Within PET-MAD-S 1.6 (machine-learned potential), In4AgCu3Hf4Mg4 (space group P-43m, cubic) (remark: without LO-TO splitting) is found to have a highest optical phonon frequency at Γ of 270 cm^-1. Within LDA, AlNiAuMn (space group Pmmm, orthorhombic) (lattice parameters set to MnRhNiAl values) is found to have a density of states within about 0.2 eV of the Fermi energy of 0.732 states/eV per atom, an average electron speed at the Fermi level of 3.314 10⁵ m/s, a spin polarisation in the vicinity of the Fermi level of -56.63 %, a maximum local spin moment of 3.165 Bohr magnetons, an E_MCA (positive: easy axis, negative: easy plane) of -0.071 meV/atom and a uniaxial magnetocrystalline anisotropy constant K_u (positive for easy axis) of -0.938 MJ/m³. Within PBEsol, Pt5CoFe (space group R3m, rhombohedral) (uniaxial strain ∥ [0001]: +1.5%) is found to have a cell length a of 2.704 Å, a unit cell dimension c of 47.05 Å, a ρ of 18.23 g/cm^3, an average nearest-neighbor distance of 2.626 Å, a d_min(Co–first shell) of 2.591 Å and a maximum first-shell bond length around cobalt of 2.704 Å. Within SG4, SnLa2BaO6 (space group R-3, rhombohedral) is found to have a lowest optical phonon frequency at Γ (imaginary shown as negative) of 78.39 cm^-1, an average ε_∞ of 4.303, a mean long-wavelength refractive index of 2.074 and a n_e − n_o of -0.098. HgCaAs (space group C2/m, monoclinic) was studied in PBEsol+D3 (remark: without LO-TO splitting), where its highest optical phonon frequency at Γ equals 221 cm^-1. Within MACE-MPA-0 (machine-learned potential), RhCo (space group P4/nmm, tetragonal) is found to have a ΔH_f of 0.06 eV per atom. BiAlRbH (space group R3m, rhombohedral) was studied in r2SCAN, where its ρ equals 4.603 g/cm^3, its average nearest-neighbor distance equals 2.242 Å, its cell length a equals 4.493 Å, its unit cell dimension c equals 19.96 Å and its mean first-shell distance at the Al site equals 1.658 Å. SnMg3Pb2S6 (space group P3m1, trigonal) was studied in TM, where its ΔH_f equals -1.00 eV per atom. La3YAu4Sn4 (space group C2/m) was studied in BLYP (remark: doubtful: it includes the strain energy of another functional's geometry), where its ΔH_f equals -0.72 eV per atom. Within PBEsol, Ag7Cu2Co5 (space group P4/mmm, tetragonal) is found to have a ΔH_f of 0.37 eV per atom. Within MACE-MPA-0 (machine-learned potential), TiMo3S2Se6 (space group P3m1) (remark: doubtful: it includes the strain energy of another functional's geometry) is found to have a ΔH_f of -0.77 eV per atom. Au2KP (space group I-42d, tetragonal) (under biaxial strain of +1.5% in the (001) plane, other dimensions fixed) was studied in LDA, where its calculated bandgap equals 0.80 eV. Within EAM (force field), Pd3NiAu2 (space group P4/mmm) is found to have a lowest optical phonon frequency at Γ (imaginary shown as negative) of 53.14 cm^-1. Within PBEsol, CoMoNb (space group Cm, monoclinic) is found to have a mean atomic volume of 14.4 Å³ per atom. Within HISS, TiWSr2O6 (space group C2/m, monoclinic) (uniaxial strain ∥ [100]: -2.4%) is found to have a density of states within about 0.2 eV of the Fermi energy of 0.246 states/eV per atom, a strain energy E_s of 4.952 meV/atom and a σ (uniaxial, tension positive) of -5.725 GPa. As measured, C3S8 (P-1) at ambient pressure has a volume of 20.98 Å³/atom (diffraction). Within r²SCAN+D3(BJ), C3S8 (space group P-1, triclinic) (3 GPa) is found to have a mean atomic volume of 17.8 Å³ per atom.